Simulation summary

Crystal; Symmetry; System; Functional; Remark; V/N [Å^3/atom]; observed
La1 Li2 S1 Sb1 Te3; Pm, No. 6; -; GGA-PBEsol; -; 27.1; -
LuFeSi; Cmcm; -; mBEEF; doubtful; 16.0; -
Al1 As8 Ga3 In4; P-4m2, No. 115; -; r²SCAN; -; 25.5; -
Ba6Bi3Se2; I4/mmm; -; BEEF-vdW; -; 48.2; -
GeBi2Te4; R-3m; -2.4% uniaxial strain along [11-20]; LDA; -; 30.7; unstrained GeBi2Te4 (R-3m): volume 29.61 Å³/atom (diffraction)
Al1 Ga1 Nb2 O8; Cm, No. 8; -; MACE-MPA-0 (machine-learned potential); -; 12.7; -
Ag1 Au2 Co3 Cu2; R3m, No. 160; -; SevenNet-0 (machine-learned potential); -; 14.2; -
Ga2Al4P3Sb3; P-4m2; P-4m2 order with 44% unlike pairs; AM05; -; 24.8; -